compound  symmetry  system  theory  remark  result  experiment
Fe5Al3  Cmmm  +1.5% uniaxial strain along [001], other dimensions held  HISS  -  calculated electronic band gap 0.0 eV  -
calcium thiosilicate (Ca2SiS4)  P21/m, no. 11  on the lattice of Sr2SiS4  MS-B86bl  -  effective mass of electrons 0.93 mₑ  -
AuIn2Ni2  P3m1, no. 156  -  HSE  -  electronic DOS in a window of about ±0.2 eV centered on the Fermi energy 0.355 states/eV per atom  -
Pd3NiSn2Sb6  R-3  -  AM05  -  electronic DOS in a window of about ±0.4 eV centered on the Fermi energy 0.445 states/eV per atom  -
Mg3ZnPb2S4Se2  P1  -  HSE  -  calculated electronic band gap 2.5 eV  -
coesite (silica)  -  -1.6% biaxial strain in the (010) plane  HSE  -  distance from Si to its farthest first-shell neighbor 1.621 Å; ε_⊥ (normal to the (010) plane) 0.739 %  -
In2O6SnSr  R-3, no. 148  -0.5% biaxial strain in the (0001) plane  r²SCAN  -  elastic strain energy 0.853 meV atom⁻¹; half-trace of the in-plane stress tensor (compression negative) -1.526 GPa  -
KS2Sc  P63/mmc, no. 194  -  r²SCAN  -  volume 23 Å3/atom  KS2Sc (R-3m): volume = 22.76 Å³/atom (292 K, diffraction)
InAlTeS2  Cm  -  LDA  doubtful: the gap is so narrow that the bands may be inverted  direction-averaged hole mass m_h (harmonic mean) 0.520 mₑ  -
LaCoNb2O7Br  P4/mmm  +0.75% biaxial strain in the (001) plane  AM05  -  electronic DOS in a window of about ±0.4 eV centered on the Fermi energy 0.390 states/eV per atom; spin polarisation of the electronic states near the Fermi level -76.00 %; highest spin magnetic moment among all atomic sites 2.509 μ_B  -
Li7Nb  Fm-3m, no. 225  -  WC  doubtful: a missing or small moment may come from starting with too little spin, or none  electronic DOS in a window of about ±0.2 eV centered on the Fermi energy 1.590 states/eV per atom  -
Rb2TeCl4Br2  I4/mmm  +0.8% uniaxial strain along [110]  GLLB-SC  -  effective mass of electrons 0.68 mₑ  -
Sr2Mg2ZnCu3Si4  Cm  -  GGA-PBEsol  -  elastic-constant Debye temperature T_D 414.6 K  -
SiGeS4  C2  -  LDA  doubtful: it includes the strain energy of another functional's geometry  energy per atom referenced to the I-4 atomic arrangement 2.660 meV atom⁻¹  -
Hf2S4Se6Sn3  P3m1, no. 156  -1.5% biaxial strain in the (0001) plane  r²SCAN+D3(BJ)  -  effective mass of electrons 0.49 mₑ  -
HgNa  R-3m, no. 166  -  WC  doubtful: it includes the strain energy of another functional's geometry  ΔE relative to Cmcm 99.67 meV atom⁻¹  -